Experiment gives Hf (P63/mmc) a volume of 22.35 Å³/atom (diffraction). Within PET-MAD-S 1.6 (machine-learned potential), hcp Hf (P63/mmc) is found to have a cell volume per atom of 22.5 Å³ per atom.
MnFe2Ni (P4/mmm) (2.5 GPa) was studied in HSE06, where its DOS near E_F (about ±0.2 eV) equals 0.349 states/eV per atom, its spin polarization ratio near the Fermi energy equals -45.86 % and its maximum spin magnetic moment on a single atom equals 3.994 μB.